Band gap: calculated and measured

CsSb2S4 (P-1)
- calculated, HSE06 with spin-orbit coupling: 1.91 eV
- calculated, DFT-HSE06: 1.92 eV
- calculated, DFT-r2SCAN: 1.64 eV
- calculated, DFT (LDA): 1.29 eV
- calculated, DFT-PBE: 1.46 eV
- experiment: 2.05 eV (optical gap, at an unstated temperature)

Bi2Se3 (R-3m)
- calculated, DFT-r2SCAN: 0.00 eV
- calculated, DFT-HSE06: 0.00 eV
- calculated, MGGAC: 0.00 eV
- calculated, DFT-PBEsol: 0.00 eV
- calculated, HSE06+D3: 0.58 eV
- experiment: 0.3 eV (rhombohedral, single crystal)
- experiment: 0.27 eV (tetradymite, 298 K)
- experiment: 0.2 eV (trigonal layered, optical measurement)

C14 Laves phase ThTc2
- calculated, DFT-PBEsol: 0.00 eV
- calculated, DFT-r2SCAN: 0.00 eV
- calculated, DFT-PBE: 0.00 eV
- experiment: 0 eV (C-14, a metal, no gap)

alpha-Fe2O3
- calculated, BEEF-vdW: 0.79 eV
- calculated, DFT-HSE06: 3.42 eV
- calculated, DFT-r2SCAN: 1.52 eV
- calculated, DFT-PBEsol: 0.34 eV
- calculated, DFT-PBE: 0.56 eV
- experiment: 2.2 eV (hematite)
- experiment: 2.1 eV (300 K)

ZnFe2O4 (Fd-3m)
- calculated, DFT-PBEsol: 0.00 eV
- experiment: 1.92 eV (optical gap)
- experiment: 1.9 eV (optical gap, spinel, indirect)
- experiment: 1.88 eV
- experiment: 1.91 eV (optical gap)

W3Re (Pm-3n)
- calculated, DFT-r2SCAN: 0.00 eV
- calculated, DFT-PBEsol: 0.00 eV
- calculated, optB88-vdW: 0.00 eV
- calculated, DFT-PBE: 0.00 eV
- calculated, revPBE: 0.00 eV
- experiment: 0 eV (A15, a metal, no gap)

KBiSe2 (R-3m)
- calculated, GW (G0W0@r2SCAN): 1.96 eV
- calculated, DFT-HSE06: 1.75 eV
- calculated, DFT-PBE: 1.11 eV
- calculated, PBE0: 2.32 eV
- calculated, DFT (LDA): 1.08 eV
- experiment: 1.09 eV (powder, diffuse reflectance)

Nb3Br8 (R-3m)
- calculated, DFT-PBE: 0.30 eV
- calculated, DFT (LDA): 0.06 eV
- calculated, DFT-r2SCAN: 0.60 eV
- calculated, DFT-PBEsol: 0.07 eV
- calculated, DFT-HSE06: 1.16 eV
- experiment: 0.37 eV (optical gap, layer-dimerized low-temperature phase, single crystal, FTIR transmission spectroscopy)

Cr3Si-type V3Ni
- calculated, DFT-PBEsol: 0.00 eV
- calculated, DFT-r2SCAN: 0.00 eV
- calculated, DFT-HSE06: 0.00 eV
- calculated, DFT (LDA): 0.00 eV
- calculated, DFT-PBE: 0.00 eV
- experiment: 0 eV (A15, a metal, no gap)

ferroelectric LiNbO3
- calculated, DFT-r2SCAN: 3.99 eV
- calculated, DFT-PBE: 3.52 eV
- calculated, GW (G0W0@r2SCAN): 5.37 eV
- calculated, GW (G0W0@PBEsol): 5.09 eV
- calculated, GW (G0W0@HSE06): 5.57 eV
- experiment: 3.8 eV (optical gap, single crystal, onset of fundamental absorption, approximate)
- experiment: 4.0 eV (approximate)

Ca2CdP2 (Cmc21)
- calculated, GW (G0W0@r2SCAN): 2.31 eV
- calculated, TASK: 2.21 eV
- calculated, DFT-r2SCAN: 1.63 eV
- calculated, DFT-PBE: 1.30 eV
- calculated, DFT-HSE06: 2.01 eV
- experiment: 1.98 eV (optical gap, at an unstated temperature, by optical measurements)

vacancy-ordered double perovskite Cs2TeBr6
- calculated, DFT-r2SCAN: 2.25 eV
- calculated, PBE0: 3.45 eV
- calculated, DFT-HSE06: 2.63 eV
- calculated, DFT-PBEsol: 1.91 eV
- calculated, DFT (LDA): 1.66 eV
- experiment: 1.9 eV (optical gap, powder, absorption edge)
- experiment: 2.2 eV (optical gap, optical)